DFT results

Within r2SCAN, from the optical spectrum, Mg6PtAl2 (P-62m) is found to have an ωp,intra of 4.89 eV.

hexagonal LaCl3 (P63/m) was studied in r2SCAN+rVV10, where its cell volume per atom equals 26.3 Å^3/atom.

Within DFT-r2SCAN, NbC (columbium carbide) (P63/mmc) is found to have a width of the hyperbolic energy window of 0.00 eV, a C* value in CIELAB colour space of 7, a lightness index L* of 74, a colour coordinate a* of 6, a colour coordinate b* of 5 and a smallest principal value of ħω_p of 3.69 eV.

Within DFT-r2SCAN, AgSnSbSe3 (Pmn21) is found to have a net spin moment of 0.00 Bohr magnetons per atom.

Within optB86b-vdW, MgPdS2Cl2 (P-3m1) is found to have a ρ of 3.53 g/cm³ and an energy relative to competing phases of 49 meV per atom.

MgSnO3 (magnesium metastannate) (R3c) was studied in DFT-HSE06, where its net spin moment equals 0.00 Bohr magnetons per atom.

KLaF4 (I41/amd) was studied in DFT-r2SCAN, where its net spin moment equals 0.00 Bohr magnetons per atom.

Ca3 O1 Sn1 (P63/mmc) was studied in DD-r2SCANH with spin-orbit coupling, where its smallest vertical gap relative to the band gap Eg, both from DD-r2SCANH equals 0.05 eV.

Within DFT-r2SCAN, Fe1 P1 V1 (F-43m) (remark: without LO-TO splitting) is found to have a highest Γ-point phonon frequency of 372 cm-1.

Within r2SCAN, of the electrons alone, at long wavelengths, Ac1 Ba2 Cl1 N2 (P-3m1) is found to have a double refraction of 0.196 and an index of refraction of 2.400.

Ag2 Ca2 Li1 (Immm) was studied in phonons alone in r2SCAN, at 300 K, where its electron MFP at room temperature from r²SCAN equals 12.8 nm.

B1 Lu1 Ni2 (Pnma) was studied in the learned potential PET-OMATPES, at its own relaxed structure and not DFT's, where its MLIP-relaxed volume equals 12.05 Å^3/atom, its E_f (MLIP) equals -0.484 eV per atom and its energy relative to competing phases (MLIP) equals 114 meV per atom.

C15 ScFe2 was studied in DFT-r2SCAN, where its cell volume per atom equals 14.5 Å^3/atom. In experiments on it, the volume is 14.53 Å³/atom (diffraction).

Mg2 S4 Se1 Zn3 (I-4m2) was studied in phonons at Γ and the response to a field (r2SCAN), where its static dielectric constant εs (AMSET input) equals 7.8 and its effective polar-optical-phonon (POP) energy equals 42 meV.

Within DFT-r2SCAN, Ni1 Te2 Zr6 (P-62m) is found to have a ħω_p (r²SCAN) of 2.82 eV, a ρ(300 K) for 8 nm × 8 nm wire from r2SCAN of 20.7 micro-ohm cm, a phonon contribution to the resistivity at 77 K (Ziman formula, r2SCAN meta-GGA) of 6.85 micro-ohm cm, a temperature coefficient of the phonon-limited resistivity at room temperature in r2SCAN of 0.361 % per K, a Drude relaxation time at room temperature (r2SCAN) of 13.9 fs and a resistivity anisotropy ρ_max/ρ_min (r2SCAN) of 17.51.

LiCu3HfTe4 (P-43m) was studied in r2SCAN+rVV10, where its electron effective mass m* equals 0.92 m0.

Within r2SCAN+rVV10, Cs3 S2 Te2 V1 (Fmm2) is found to have a net spin moment of 0.00 Bohr magnetons per atom.

Within DD-r2SCANH with spin-orbit coupling, Au1 Cs3 Te2 (R-3c) is found to have a computed electronic band gap of 3.46 eV.

BaCu2SnS4 (P3121) was studied in DFT-r2SCAN, where its high-frequency dielectric constant ε∞ (r2SCAN) equals 7.84. In experiments on BaCu2SnS4 (trigonal P31), the electronic permittivity is 4.8 (film, spectroscopic ellipsometry).

Rh1 Ru1 Ti2 (Fm-3m) was studied in isotropic Eliashberg theory in PBEsol, where its superconducting critical temperature Tc from the isotropic Eliashberg equations equals 5.1 K.

Cs1 P2 Rh2 (I4/mmm) was studied in DFT-PBEsol, where its resistivity anisotropy ρ_max/ρ_min equals 8.17, its electrical resistivity due to phonon scattering at room temperature along the least resistive direction equals 13.34 micro-ohm cm, its resistivity of a square wire of width 8 nm at room temperature equals 28.2 micro-ohm cm, its Drude relaxation time at room temperature equals 22.1 fs, its PBEsol plasma energy equals 3.42 eV and its electron-phonon resistivity at 77 K in the Ziman approximation equals 2.36 micro-ohm cm.

Within DFT-HSE06, Cl1 F2 Sb1 (P21/m) is found to have a computed electronic band gap of 4.98 eV.

Within DFT (HSE06), Mn1 Ni1 O6 Tl2 (R3) (start: HSE06) is found to have a HSE06 starting-point band gap for G0W0 of 1.83 eV.

Within DFT-r2SCAN, P1 Tc1 (P63/mmc) is found to have a formation energy per atom of -0.45 eV per atom.

Within r2SCAN+rVV10, PtGeSe (P213) is found to have a cell volume per atom of 18.4 Å^3/atom. Measurements on PtGeSe (Pca21) find a volume of 18.24 Å³/atom (diffraction).

Within r2SCAN with independent particles and HSE06's gap, at 589 nm, Hg1 O5 Te2 (Pbcn) is found to have a birefringence at 589 nm (if below the direct band gap) of 0.025 and a real part of the refractive index at 589 nm (provided the direct gap exceeds the photon energy) of 2.15.

Within DFT-r2SCAN, F4 O4 Zr3 (I-42m) is found to have a ρ of 5.26 g/cm³ and a cohesive energy of 6.71 eV per atom.

Within r2SCAN, for one domain at 0 K, Ba4 O5 (I4mm) is found to have a magnitude of the longitudinal piezoelectric coefficient d33 along c of 19.5 pC/N.

Within DFT-HSE06, F12 Hg3 Rb2 Sn2 (C2/m) is found to have a computed electronic band gap of 3.17 eV.

Within r2SCAN+rVV10, Cl1 H1 K2 (P4/mmm) is found to have a formation energy per atom of -1.26 eV per atom.

ilmenite-type zinc metagermanate was studied in DFT-HSE06, where its formation energy per atom equals -1.64 eV per atom.

Within r2SCAN+rVV10, ilmenite sodium metaantimonate (R-3) is found to have a lowest Γ-point optical vibrational wavenumber of 158 cm-1 and a maximum zone-center phonon frequency with LO-TO splitting of 699 cm-1.